DFT results

* LuAlO3 [Cm]: MACE-MPA-0+D3(BJ) (machine-learned potential) E_form -3.4 eV per atom
* Al1 Ga1 N2 [P4/mmm, tetragonal], -1% [001] uniaxial strain: DFT (LDA) volume per atom 9 A^3/atom
* BaZrO3 (barium zirconium oxide) [Cmmm, orthorhombic], at the lattice parameters of PbZrO3: HSE06@PBE calculated Eg^dir 5.149 eV; vs lab value: unstrained BaZrO3 (cubic perovskite, Pm-3m): smallest direct gap = 5.3 eV (Γ-Γ)
* Ce (elemental cerium) [P6_3/mmc, hexagonal]: DFT-PBEsol (remark: doubtful) DOS within ~0.4 eV of EF 3.175 states/eV per atom
* In1 O3 Sc1 [P6_3/mmc, hexagonal]: MACE-MPA-0+D3(BJ) (machine-learned potential) lowest zone-center optical phonon frequency (negative if imaginary) 68.08 cm^-1
* Li3As (trilithium arsenide) [Fm-3m, cubic]: DFT-PBEsol volume per atom 14 A^3/atom; vs lab value: Li3As (P63/mmc): volume = 16.27 Å³/atom (diffraction)
* Al1 B1 P2 [C2/m, monoclinic], under 8 GPa: optB88-vdW DOS within ~0.2 eV of EF 0.234 states/eV per atom
* Li2TaNbO6 [R3], +4.5% uniaxial strain along [1-100], other dimensions held: HSE06@PBE calculated band gap 5.3 eV
* Ta2GaAl [Pmmm]: DFT-PBEsol volume per atom 16 A^3/atom
* Al1 Cu2 In1 Te4 [I-4, tetragonal]: DFT-r2SCAN calculated band gap 1.0 eV
* SrScSn2Si2 [Amm2], -1.5% biaxial strain in the (001) plane: PET-OMat-S (machine-learned potential) volume per atom 23 A^3/atom
* Na2 Ni3 O8 V1 [Pc, monoclinic]: DFT-r2SCAN magnetic moment 0.2 μB per atom
* L12 Pt3Zn [Pm-3m]: DFT-PBEsol compression modulus 247 GPa
* Mg2Pb (dimagnesium plumbide) [P-3m1, trigonal]: EAM (force field) (remark: doubtful: it relaxed to a cell whose proportions differ from the given one's by over 8%) volume per atom 25 A^3/atom; vs lab value: Mg2Pb (Fm-3m): volume = 26.62 Å³/atom (diffraction)
* Nb (columbium): DFT (LDA) DOS within ~0.2 eV of EF 1.447 states/eV per atom, average Fermi velocity 5.849 10⁵ m/s, VRH shear modulus G 28.06 GPa, Young's modulus (Voigt–Reuss–Hill average) 80.39 GPa, elastic constant C11 283.5 GPa, elastic constant C12 155.1 GPa; vs lab value: shear modulus = 39 GPa (bcc), Young's modulus = 103 GPa, C11 = 246 GPa (single crystal, 298 K, adiabatic), C12 = 139 GPa (bcc, single crystal)
* C4 Ti3 W1 [R-3m, rhombohedral]: GFN1-xTB (tight binding) volume per atom 10 A^3/atom
* PbSnBr2I2 [Pm]: DFT (LDA) calculated band gap 1.6 eV
* Cd3 Zr1 [Pm-3m, cubic]: DFT-PBEsol volume per atom 20 A^3/atom; vs lab value: Cd3 Zr1 (P4/mmm): volume = 20.99 Å³/atom (diffraction)
* B1 Co1 Fe1 [Fmmm, orthorhombic], biaxial ε∥ = +1.6%, (100) plane: DFT-PBEsol longest Co bond length in the first coordination shell 2.705 Å, ε⊥ (normal to the (100) plane) -1.330 %
* Au1 K1 Te5 [Ibam, orthorhombic]: DFT (LDA) (remark: doubtful: it relaxed to a cell whose proportions differ from the given one's by over 8%) volume per atom 32 A^3/atom
* tetragonal barium metatitanate: PET-OMAD-S (machine-learned potential) (remark: without LO-TO splitting) maximum zone-center phonon frequency (no LO-TO splitting) 520 cm^-1; vs lab value: highest zone-centre phonon = 519 cm⁻¹ (polycrystal, Raman)
* Ba2AlTaO6 (barium aluminum tantalate) [Fm-3m, cubic]: DFT-r2SCAN VRH shear modulus G 104.9 GPa, Young's modulus (Voigt–Reuss–Hill average) 263.1 GPa, νH 0.254, aggregate compressional wave velocity VP 6.477 km/s, transverse wave speed cT in a polycrystalline solid 3.721 km/s
* Ga1 In4 P5 [Imm2, orthorhombic]: GLLB-SC calculated band gap 1.6 eV; vs lab value: Ga0.2In0.8P (alloy, F-43m): band gap = 1.54 eV (single crystal, 300 K, direct, absorption)
* Al1 As2 B3 N2 [Pmm2, orthorhombic], under 4 GPa: rev-vdW-DF2 (remark: doubtful) hole eff. mass (directional harmonic avg.) 0.371 mₑ
* NbW3Se8 [P-6m2]: r2SCAN+rVV10 DOS within ~0.4 eV of EF 0.225 states/eV per atom
* Mo3 W2 [Fmmm, orthorhombic]: DFT-r2SCAN DOS within ~0.2 eV of EF 0.497 states/eV per atom
* Mo1 N2 Ti1 [P-6m2, hexagonal]: DFT-PBE lattice parameter a 2.868 Å, c 5.582 Å, crystal density 7.173 g/cm3, mean NN distance 2.156 Å, shortest Mo–neighbor distance in the first coordination shell 2.146 Å, longest Mo bond length in the first coordination shell 2.146 Å
* CsLiSO [P3m1]: LAK E_form -1.1 eV per atom
* Hf1 Re1 S2 Se2 [P-6m2, hexagonal], biaxial ε∥ = -1.2%, (0001) plane: DFT-PBE DOS within ~0.2 eV of EF 0.463 states/eV per atom
* Li3PS4 (lithium tetrathiophosphate) [Pmn2_1, orthorhombic]: DFT-r2SCAN calculated band gap 3.2 eV
* PrOCl (praseodymium oxide chloride) [P4/nmm, tetragonal], biaxial ε∥ = +3%, (001) plane: DFT-PBE magnetic moment 0.7 μB per atom
* O6 Pb2 Sn1 Ti1 [R3m, rhombohedral]: DFT-PBE crystal density 8.316 g/cm3, mean NN distance 2.088 Å, lattice parameter a 5.742 Å, c 14.20 Å, average Sn-site bond length (6 nearest neighbors) 2.093 Å